Calculated properties

Q: What does r2SCAN+rVV10 give for rhombohedral NH4(HF)3F (No. 161)?
A: The volume is 8.1 Å³/atom.
When it is measured, the volume is 8.76 Å³/atom (diffraction).

Task: estimate the r²SCAN result for a (110)-oriented cubic CuAl7 surface (No. 225).
Answer: work function 4.11 eV

Q: What does a search for hops corrected in HSE06 (with a learned potential, which alone relaxed some or all structures) give for wolframite-type scandium orthoniobate (remark: here with no correction for the supercell's size)?
A: The migration barrier for O by vacancies along the easiest path, by HSE06 is 1.05 eV.

Q: What does r2SCAN+rVV10 give for a (001)-oriented monoclinic Hf2Zr2N3 surface (No. 12)?
A: The work function is 3.63 eV.

Q: What does r²SCAN give for orthorhombic Ba3O2(SO4) (No. 36)?
A: The formation energy is -2.53 eV/atom.

Task: estimate the r2SCAN+rVV10 result for a (10-1)-oriented monoclinic CdSnSbP surface (No. 9).
Answer: surface energy 0.59 J/m2

Task: estimate the r²SCAN result for B11 ZrAg (No. 129).
Answer: volume 20.0 Å³/atom
As measured, it has a volume of 19.85 Å³/atom (diffraction).

Task: estimate the HSE06 result for rhombohedral Si19Te8 (No. 161).
Answer: calculated least direct gap 1.44 eV

Task: estimate the HSE06 result for tetragonal BeCdSn2P4 (No. 82).
Answer: calculated band gap 1.61 eV

Task: estimate the r²SCAN result for NdPdSb (P63/mmc).
Answer: density 8.44 g/cm³, energy above competing phases 37 meV/atom and states at Fermi level 0.33 per eV per atom

Q: What does r2SCAN+rVV10 give for trigonal HgIn2Se3 (No. 156)?
A: The net magnetic moment is 0.00 μB/atom.

Q: What does r²SCAN give for Hf4InC3 (P63/mmc)?
A: The bulk modulus is 174 GPa.

Q: What does r²SCAN give for Cu2Ga2TeS3 (C2)?
A: The calculated band gap is 0.96 eV.

Task: estimate the r2SCAN+D4 result for the (0001) surface of NbTeSe (R3m).
Answer: surface energy 0.16 J/m2

Q: What does r²SCAN give for a (131)-oriented monoclinic La6P5 surface (No. 12) (remark: on (131), next to La)?
A: The energy of NH3's fragments side by side in r2SCAN is -1.38 eV.

Q: What does r2SCAN+rVV10 give for Fe2(CH4N2S)2(NO)4(S2O3) (P-1)?
A: The shear modulus is 7 GPa and the Young's modulus is 19 GPa.

Task: estimate the LDA result for YCo(CN)6 (P63/mmc).
Answer: bulk modulus 63 GPa

Q: What does r2SCAN+rVV10 give for Y2PS (I41/amd)?
A: The formation energy is -2.17 eV/atom.

Task: estimate the the study of a defect (r2SCAN, against HSE06's band edges) result for palladium incorporated on the bismuth sublattice in cubic Bi3Al5O12 (No. 230).
Answer: defect's formation energy in mid-gap, under the growth that favours it 0.89 eV and defect's formation energy in mid-gap on its cheapest site, under the growth that favours it 0.89 eV

Task: estimate the r2SCAN+rVV10 result for Ti2Bi (I4/mmm).
Answer: largest atomic moment 0.96 μB, magnetisation 0.17 T and size of the spin polarisation at Fermi level 38 %

Q: What does HSE06 give for Ba3CaP2Br2 (Cm)?
A: The calculated least direct gap is 2.06 eV and the calculated band gap with spin-orbit coupling is 2.02 eV.

Q: What does r²SCAN give for a boron interstitial defect in hexagonal Sc2GeN (No. 194)?
A: The binding energy of one added B atom is -0.50 eV, the volume that one added B atom takes up is 6.5 Å³ and the change of the cell's net moment with one B atom added is 0.00 μB.

Task: estimate the r²SCAN result for In in dilute solid solution in cubic Ni7InSi16 (No. 225) (remark: with the In on Si).
Answer: heat of solution of the dopant 0.68 eV, heat of solution of the dopant at saturation 0.68 eV, change of volume by one atom of the dopant 8.7 Å³ and binding energy of the dopant with a vacancy 0.14 eV

Q: What does r2SCAN with independent particles and HSE06's gap, where absorption reaches 1 per μm give for trigonal MgZnO2 (No. 156) (gap: HSE06, wavelength: 589, thickness: 500)?
A: The photon energy at which absorption reaches 1 per μm is 3.54 eV.

Q: What does HSE06 give for spinel cadmium indium oxide?
A: The volume is 13.9 Å³/atom.
Experiment gives it a volume of 13.75 Å³/atom (diffraction).

Q: What does HSE06 give for Ag4Hg3Sn2Se9 (Cm)?
A: The calculated band gap is 0.28 eV.

Q: What does r²SCAN give for a neutral copper vacancy in monoclinic CuHg2InSe4 (No. 8)?
A: The change of the net moment by a vacancy is 0.00 μB.

Task: estimate the r2SCAN, for its lowest face result for rhombohedral Ca2Co3O8 (No. 166).
Answer: surface energy 1.09 J/m²

Q: What does r²SCAN give for a (102)-oriented tetragonal Au5InSi surface (No. 123) (remark: perhaps lowered by a distortion)?
A: The surface energy is 0.67 J/m2.

Q: What does r²SCAN give for a (011)-oriented triclinic Ti7SnNb8Sb8O48 surface (No. 1)?
A: The surface energy is 0.93 J/m2.

Q: What does r2SCAN+rVV10 give for triclinic RuHg7As16 (No. 1)?
A: The density is 7.78 g/cm³, the energy above competing phases is 160 meV/atom and the cohesive energy is 2.43 eV/atom.

Task: estimate the r²SCAN result for CaYBiSe4 (P2/m).
Answer: mean linear thermal expansion at 300 K in the full quasi-harmonic approximation by r2SCAN 12.8 10⁻⁶/K and share of the positive part of the expansion at 300 K that modes with a negative Grüneisen parameter cancel, by r2SCAN 0.00 %